Simulation summary

cubic TiMo<sub>6</sub>Al [#200], ε_[111] = -3%, uniaxial by RPBE → atomic volume 15.8 Å³ per atom
rhombohedral CoPtNi<sub>2</sub> [#166] by EAM (force field) → atomic volume 11.9 Å³ per atom
cubic PbNi<sub>3</sub>Sn<sub>4</sub>O<sub>12</sub> [#204] by PBE+U → atomic volume 12.0 Å³ per atom
Ge1 In1 Sc1 Se4 [I-4m2] by revPBE → atomic volume 26.2 Å³ per atom
Sr2ZrVS6 [P-3m1], at 4.5 GPa by PET-OMAD-S (machine-learned potential) → atomic volume 19.7 Å³ per atom
Mg2GeO4 [P-3m1], -1.6% uniaxial strain along [11-20] by rigid-ion Morse (force field) → atomic volume 11.3 Å³ per atom [lab value: unstrained Mg2GeO4 (Fd-3m): volume = 10.01 Å³/atom (diffraction)]
CsSrCl3 [Cm] by MACE-MPA-0 (machine-learned potential) (remark: doubtful) → atomic volume 37.5 Å³ per atom
cubic AgCuNiBi [#216] by PET-OMat-S (machine-learned potential) → atomic volume 17.2 Å³ per atom
beta-quartz SiO<sub>2</sub>, ε_[1-100] = +0.75%, uniaxial by PET-OMat-S (machine-learned potential) → atomic volume 14.1 Å³ per atom [lab value: unstrained SiO2 (P6222): volume = 13.23 Å³/atom (diffraction)]
rhombohedral PbSi<sub>4</sub>C<sub>5</sub> [#160], -1.2% equibiaxial strain in (0001) by PET-OMat-S (machine-learned potential) → atomic volume 11.7 Å³ per atom
tetragonal NbAs [#109], -1% equibiaxial strain in (001) by PET-OMAD-S (machine-learned potential) → atomic volume 17.1 Å³ per atom [lab value: unstrained NbAs (I41md): volume = 17.39 Å³/atom (diffraction)]
triclinic CuMnO<sub>2</sub> [#2], +1.2% equibiaxial strain in (100) by DFT-PBEsol → atomic volume 11.3 Å³ per atom [lab value: unstrained CuMnO2 (C2/m): volume = 11.38 Å³/atom (diffraction)]
orthorhombic YReRu<sub>2</sub>Si<sub>2</sub> [#65], ε_[100] = +2%, uniaxial by SevenNet-0 (machine-learned potential) → atomic volume 16.6 Å³ per atom
hexagonal close-packed Os, +0.75% equibiaxial strain in (0001) by PET-OMat-S (machine-learned potential) → atomic volume 14.5 Å³ per atom [lab value: unstrained Os (P63/mmc): volume = 13.99 Å³/atom (diffraction)]
orthorhombic CdTiO<sub>3</sub> [#62] by DFT-PBEsol → atomic volume 10.9 Å³ per atom [lab value: CdTiO3 (Pna21): volume = 11.03 Å³/atom (diffraction)]
TaSi2CGe2 [P3m1] by DFT-PBEsol → atomic volume 15.4 Å³ per atom
tetragonal WNi [#123] by rSCAN → atomic volume 13.0 Å³ per atom
orthorhombic Ba<sub>2</sub>SbNbO<sub>6</sub> [#38] by DFT-PBEsol → atomic volume 14.8 Å³ per atom
cubic ScIn<sub>3</sub>N<sub>4</sub> [#221], ε_[111] = -1.2%, uniaxial by PET-MAD-S 1.6 (machine-learned potential) → atomic volume 12.2 Å³ per atom
rhombohedral Hf<sub>2</sub>ZrTi<sub>2</sub>N<sub>5</sub> [#166], ε_[0001] = -0.75%, uniaxial by DFT-PBE → atomic volume 10.9 Å³ per atom
hexagonal TiGe [#194] by DFT-r2SCAN (remark: doubtful) → atomic volume 21.4 Å³ per atom
NiPtCuAl [F-43m] by DFT-PBEsol → atomic volume 12.7 Å³ per atom
orthorhombic TiSi<sub>3</sub>O<sub>8</sub> [#71] by MACE-MPA-0 (machine-learned potential) → atomic volume 8.7 Å³ per atom
antifluorite Li2Se [Fm-3m] by DFT-PBE → atomic volume 18.1 Å³ per atom [lab value: volume = 18.05 Å³/atom (diffraction)]
tetragonal ZrHfO<sub>4</sub> [#119] by DFT-r2SCAN → atomic volume 14.1 Å³ per atom
trigonal Ag<sub>2</sub>ZnSiH<sub>8</sub> [#156] by PBE+D3(BJ) → atomic volume 13.4 Å³ per atom
GeSiO4 [C2], -0.75% biaxial strain in the (001) plane by PET-MAD-S 1.6 (machine-learned potential) → atomic volume 15.2 Å³ per atom
hexagonal KSr<sub>2</sub>AsI<sub>2</sub> [#187] by DFT-PBE → atomic volume 39.5 Å³ per atom
orthorhombic Na<sub>2</sub>O [#62] by PET-OMAD-S (machine-learned potential) → atomic volume 13.3 Å³ per atom [lab value: Na2O (Fm-3m): volume = 14.25 Å³/atom (diffraction)]
monoclinic PtNi<sub>4</sub>CuAl<sub>6</sub> [#6], ε_[010] = +1.5%, uniaxial by PET-OMat-S (machine-learned potential) → atomic volume 12.7 Å³ per atom
L21 MnFe<sub>2</sub>Si by DFT (LDA) → atomic volume 10.3 Å³ per atom [lab value: volume = 10.92 Å³/atom (diffraction)]
monoclinic Hf<sub>2</sub>TiS<sub>6</sub> [#12], -2% equibiaxial strain in (001) by r2SCAN+D3(BJ) → atomic volume 20.5 Å³ per atom